Computed values

Li2TaPO6 (P4/m), at 4 GPa by HSE06@PBE => computed band gap 3.74 eV
GaTaAs2I2 (Pm), at 1 GPa by HSEsol => computed band gap 0.28 eV
ilmenite-type MnGeO3 (R-3), -3.6% uniaxial strain along [0001], other dimensions held by DFT-HSE06 => computed band gap 3.52 eV
Al3GaIn2S9, isolated sheet, on the lattice of In2GaSb3S9 by HSEsol => computed band gap 2.89 eV
MgAl2S4 (Fd-3m) by PBE0@PBE => computed band gap 4.17 eV [experimental value: MgAl2S4 (Pnma): band gap = 4.33 eV (single crystal, 13 K, optical absorption)]
SnHgSTe (P4/mmm), at 4 GPa by DFT-HSE06 => computed band gap 0.00 eV
Pd2Mn (Pnma), +0.5% uniaxial strain along [001] by DFT-PBEsol => computed band gap 0.00 eV
Zr3HfO8 (P1), +1.5% uniaxial strain along [001] by HSE06@PBE => computed band gap 5.67 eV